formula & symmetry & system & method & remark & result & experiment \\
\hline
L12 Ni₃Sn & No. 221 & - & LDA & - & mean atomic volume 12 A^3/atom & volume = 13.03 Å³/atom (diffraction) \\
PbO2 & Pnma & - & MS-B86bl & - & mean atomic volume 14 A^3/atom & PbO2 (P42/mnm): volume = 13.87 Å³/atom (diffraction) \\
orthorhombic CuPdAg₄ & No. 47 & - & HSE06 & - & calculated band gap 0.0 eV & - \\
Ag5Sn2 & P4/mmm & - & WC & - & average DOS within approximately ±0.2 eV of the Fermi level 0.321 states/eV per atom & - \\
monoclinic K₂CdSiS₄ & No. 5 & - & r2SCAN & - & static dielectric constant 10 & - \\
AuSn & P6/mmm & - & HSE03 & doubtful: it relaxed to a cell whose proportions differ from the given one's by over 8% & mean atomic volume 24 A^3/atom & AuSn (P63/mmc): volume = 22.35 Å³/atom (diffraction) \\
orthorhombic Ag₃Cu₅ & No. 65 & - & PET-MAD-S 1.6 (machine-learned potential) & - & E_f 0.1 eV per atom & - \\
tetragonal Sr₃PtO₄ & No. 139 & keeping the Ba₃PtO₄ lattice & SOGGA11 & - & calculated band gap 1.7 eV & - \\